{"formula": "MgGaAlSeS2Te", "sg": "P1", "case": "-0.8% biaxial strain in the (001) plane", "xc": "r2SCAN+SOC", "calculated min. direct gap [eV]": 2.541}
{"formula": "Li4CuNI2", "sg": "Immm, #71", "xc": "DFT-HSE06", "remark": "without LO-TO splitting", "top zone-centre optical mode [1/cm]": 614}
{"formula": "Hf2Ti2CN3", "sg": "Pmmm", "case": "on the lattice of Hf2Zr2CN3", "xc": "DFT-PBEsol", "dimensionless electron–phonon coupling λel-ph": 0.632, "average distance an electron travels between collisions at 300 K [nm]": 4.101}
{"formula": "CrFe2Pd2", "sg": "I4/mmm, #139", "case": "at 1.5 gigapascals", "xc": "DFT-r2SCAN", "remark": "doubtful", "mean atomic volume [Å3/atom]": 13.6}
{"formula": "ScRhPt2", "sg": "P4/mmm, #123", "case": "using the ScRhAu2 cell parameters", "xc": "DFT-PBEsol", "ρλ perpendicular to the c-axis [10⁻¹⁶ Ω m²]": 8.027, "ρλ along the c-axis [10⁻¹⁶ Ω m²]": 7.710}
{"formula": "LaRh2In2B", "sg": "P4/mmm, #123", "xc": "DFT-PBEsol", "E_form [eV per atom]": -0.49}
{"formula": "VGeP", "sg": "I4mm, #107", "xc": "DFT-PBEsol", "remark": "without LO-TO splitting", "top zone-centre optical mode [1/cm]": 325}
{"formula": "Pb2CdSe2Te", "sg": "P-3m1, #164", "xc": "DFT-r2SCAN", "remark": "without LO-TO splitting", "top zone-centre optical mode [1/cm]": 149}
{"formula": "CrRh3", "sg": "Pm-3m, #221", "xc": "WC", "remark": "doubtful: it includes the strain energy of another functional's geometry", "E_form [eV per atom]": -0.12}
{"formula": "Ag2ZnSnS4", "sg": "Pc, #7", "xc": "PBEsol+D3(BJ)", "mean atomic volume [Å3/atom]": 21.7}
{"formula": "SnTe3", "sg": "P4/mmm, #123", "xc": "WC", "remark": "without LO-TO splitting", "top zone-centre optical mode [1/cm]": 146}
{"formula": "HgAl2Te4", "sg": "P-42m, #111", "xc": "DFT-PBEsol", "mean atomic volume [Å3/atom]": 31.7}
{"formula": "Li4HgSb2", "sg": "R-3m, #166", "xc": "PET-OMAD-S+D3(BJ) (machine-learned potential)", "E_form [eV per atom]": -0.40}
{"formula": "Na2InAsI6", "sg": "R3, #146", "xc": "DFT-HSE06", "calculated min. direct gap [eV]": 1.541}
{"formula": "PbB2HfS6", "sg": "R-3, #148", "xc": "DFT-PBEsol", "Debye temperature (elastic) [K]": 264.0}
{"formula": "inverse Heusler Mn2FeAl", "case": "using the Mn2FeGa cell parameters", "xc": "DFT-r2SCAN", "mean density of states in a window of roughly ±0.2 eV centred on EF [states/eV per atom]": 0.698, "mean magnitude of the group velocity on the Fermi surface [10⁵ m/s]": 2.259, "spin polarization P close to the Fermi level [%]": 10.55, "largest on-site spin moment [μ_B]": 3.306}
{"formula": "AgCuIn2SeS3", "sg": "P1", "xc": "DFT-HSE06", "mh* (harmonic average over directions) [m_e]": 0.396, "mixing energy relative to AgCuIn2Se4 and AgCuIn2S4 in the I-4 structure [meV per atom]": 2.746}
{"formula": "Mg3N2", "sg": "R-3c", "observed": "Mg3N2 (anti-bixbyite, Ia-3): band gap 2.8 eV", "xc": "DD-RSH-CAM", "calculated energy gap [eV]": 2.52}
{"formula": "PtFe3", "sg": "R-3m", "observed": "PtFe3 (Pm-3m): ordered moment 2.7 μB (for Fe)", "xc": "SOGGA", "mean density of states in a window of roughly ±0.2 eV centred on EF [states/eV per atom]": 0.937, "mean magnitude of the group velocity on the Fermi surface [10⁵ m/s]": 2.964, "spin polarization P close to the Fermi level [%]": -54.16, "largest on-site spin moment [μ_B]": 2.716}
{"formula": "MgScSi2", "sg": "P4/mmm, #123", "xc": "DFT-PBEsol", "mean atomic volume [Å3/atom]": 16.7}
{"formula": "Ag5Mg", "sg": "R32, #155", "xc": "DFT-PBEsol", "mean atomic volume [Å3/atom]": 16.9}
{"formula": "Au6LiAg", "sg": "Cmmm", "case": "+0.75% uniaxial strain along [010]", "xc": "DFT-r2SCAN", "mean atomic volume [Å3/atom]": 17.0}
{"formula": "RuCd2", "sg": "P4/mmm, #123", "xc": "DFT-HSE06", "remark": "without LO-TO splitting", "top zone-centre optical mode [1/cm]": 223}
{"formula": "BaCaZn2Ge2", "sg": "P-3m1, #164", "xc": "BEEF-vdW", "mean density of states in a window of roughly ±0.2 eV centred on EF [states/eV per atom]": 0.186}
{"formula": "Hg2AgInSe4", "sg": "I-42m", "xc": "DFT-PBEsol", "remark": "doubtful", "average κL at 300 K [W/m-K]": 0.924, "κL perpendicular to c at 300 K [W/m-K]": 0.962, "c-axis component of the lattice thermal conductivity tensor at 300 K [W/m-K]": 0.849, "average lattice thermal conductivity of the isotopically pure crystal at 300 K [W/m-K]": 0.926}
{"formula": "Ti4CoPd", "sg": "Cmmm, #65", "xc": "PET-OMat-S (machine-learned potential)", "mean atomic volume [Å3/atom]": 15.2}
{"formula": "WC-type MoP", "xc": "PET-MAD-S 1.6 (machine-learned potential)", "E_form [eV per atom]": -0.70}
{"formula": "CSi3", "sg": "Pmmn, #59", "xc": "DFT-r2SCAN", "mean density of states in a window of roughly ±0.4 eV centred on EF [states/eV per atom]": 0.072, "highest Γ-point phonon frequency of the simulation cell [1/cm]": 792.6}
{"formula": "Na2Ag3Br5", "sg": "C2/m, #12", "xc": "DFT-r2SCAN", "static dielectric constant κ": 9.7}
{"formula": "ZrTi2Ag", "sg": "P4/mmm", "xc": "DFT (LDA)", "E_form [eV per atom]": 0.00}
{"formula": "Sr2CuO3", "sg": "Immm, #71", "case": "uniaxially strained by +1% along [001]", "xc": "DFT-HSE06", "wavenumber of the lowest-lying optical phonon at the Brillouin zone centre (negative if imaginary) [1/cm]": 115.1}
{"formula": "PtPdSi4", "sg": "P4/mmm, #123", "case": "at 10 gigapascals", "xc": "MACE-MPA-0 (machine-learned potential)", "remark": "doubtful: it relaxed to a cell whose proportions differ from the given one's by over 8%; without LO-TO splitting", "top zone-centre optical mode [1/cm]": 324}